{"formula": "Cs3AgS", "sg": "P63/mmc", "xc": "PBEsol", "volume [Å³ per atom]": 51.6}
{"formula": "SnS", "sg": "Pnma", "xc": "PBEsol", "lattice constant a [Å]": 11.14, "lattice constant b [Å]": 3.988, "lattice constant c [Å]": 4.229, "density [g/cm³]": 5.332, "mean distance to the nearest neighbour [Å]": 2.626, "shortest distance from Sn to another atom [Å]": 2.626, "experimental value": "a = 11.32, b = 4.05, c = 4.242 Å (diffraction, on the paper's own axes), density = 5.08 g/cm³ (288 to 298 K)"}
{"formula": "CsCoFeF6", "sg": "C2/c", "xc": "PBE+U", "net moment [μB per atom]": 0.00}
{"formula": "ScInN2", "sg": "P3m1", "xc": "WC", "remark": "doubtful", "hole mass (harmonic mean over directions) [m_e]": 0.582}
{"formula": "La2ScAlO6", "sg": "R-3", "case": "+1.6% biaxial strain in the (0001) plane", "xc": "WC", "calculated smallest direct gap [eV]": 4.207}
{"formula": "PbGeSi4N8", "sg": "Pm", "xc": "PBEsol", "density [g/cm³]": 5.060, "mean distance to the nearest neighbour [Å]": 1.771, "lattice constant a [Å]": 7.796, "lattice constant b [Å]": 3.025, "lattice constant c [Å]": 7.993, "β of the conventional cell [°]": 118.6}
{"formula": "TiNbTa2Si8", "sg": "C222", "case": "-3.6% (010) biaxial strain, out-of-plane dimension fixed", "xc": "PET-OMat-S (machine-learned potential)", "energy relative to the unstrained cell [meV/atom]": 63.09, "mean in-plane stress, positive in tension [GPa]": -21.04}
{"formula": "Eu3Pt7B2", "sg": "R-3m", "xc": "PBE+U", "volume [Å³ per atom]": 17.6, "experimental value": "volume = 16.95 Å³/atom (293 K, diffraction)"}